orthorhombic tridymite (SiO2) (C2221), +0.8% uniaxial strain along [100]
functional: SCAN+rVV10
volume per atom: 14.5 Å3/atom
lab value: unstrained SiO2 (C2221): volume 15.08 Å³/atom (diffraction)

Sc4PS3 (Pm-3m, No. 221)
functional: PBEsol
volume per atom: 17.3 Å3/atom

inverse perovskite InSc3N, uniaxial strain ∥ [111]: -3%
functional: LDA
average DOS within approximately ±0.2 eV of the Fermi level: 0.431 states/eV per atom
strain energy E_s: 10.84 meV/atom
tension-positive uniaxial stress: -6.916 GPa

ordered In0.25Ga0.75P0.5Sb0.5 (P-4m2, No. 115), -2% (001) biaxial strain
functional: HSE06
length of lattice vector a: 4.096 Å
cell length c: 12.04 Å
ρ_calc: 5.176 g/cm3
mean distance to the closest neighbouring atom: 2.503 Å
minimum distance from P to its nearest neighbors: 2.421 Å
longest P–X distance (X = first-shell neighbor): 2.549 Å

La4NiAl3 (Pmm2), on the lattice of La4NiGa3
functional: PBEsol
average DOS within approximately ±0.2 eV of the Fermi level: 1.061 states/eV per atom

CuScSe2 (P4/mmm)
functional: LDA
average DOS within approximately ±0.2 eV of the Fermi level: 0.366 states/eV per atom
mean Fermi velocity ⟨v_F⟩: 4.762 10⁵ m/s

CuNiLaSi (P-6m2, No. 187), in the SrNiCuSi lattice
functional: SCAN
average DOS within approximately ±0.2 eV of the Fermi level: 0.715 states/eV per atom

Pb2Pt (Fm-3m, No. 225), in the PtIn2 lattice
functional: SOGGA
remark: without LO-TO splitting
highest Γ-point phonon frequency: 151 cm^-1

Zr5TiSn2 (I4/mmm)
functional: PET-OMat-S (machine-learned potential)
lowest zone-centre optic mode frequency (negative when imaginary): 59.84 cm^-1

ZnPtSi (P4/nmm, No. 129)
functional: PBEsol
average DOS within approximately ±0.2 eV of the Fermi level: 0.351 states/eV per atom
free-carrier plasma energy averaged over all directions: 7.221 eV
basal-plane Drude plasma energy ħω_p: 7.752 eV
ħω_p,c: 6.023 eV
(ρλ)_avg over directions: 9.401 10⁻¹⁶ Ω m²
in-plane ρ_0 × λ (⊥ c): 8.292 10⁻¹⁶ Ω m²

MnV3Hf2 (R-3m, No. 166)
functional: HISS
calculated band gap E_g: 0.00 eV

Zr2O (P-3m1, No. 164)
functional: N12
volume per atom: 15.7 Å3/atom

Na2LiTlI4 (Cmmm), +0.5% biaxial strain in the (010) plane
functional: LDA
strain energy E_s: 0.255 meV/atom
mean in-plane normal stress in the tension-positive convention: 0.254 GPa

ordered MgSe0.5Te0.5 (P4/mmm, No. 123)
functional: PBEsol
Voigt–Reuss–Hill shear modulus: 37.10 GPa
Young's modulus E in the Hill approximation: 91.17 GPa
C11: 105.4 GPa
C12: 33.59 GPa
C13: 28.47 GPa

PdPt2Fe3 (P4/mmm, No. 123)
functional: PBEsol+SOC
average DOS within approximately ±0.4 eV of the Fermi level: 0.817 states/eV per atom
maximum local spin moment: 2.941 μB
largest absolute orbital contribution to an atom's magnetic moment: 0.069 μB

C15 Pt2Na (Fd-3m, No. 227)
functional: PBEsol
remark: doubtful
average DOS within approximately ±0.2 eV of the Fermi level: 0.400 states/eV per atom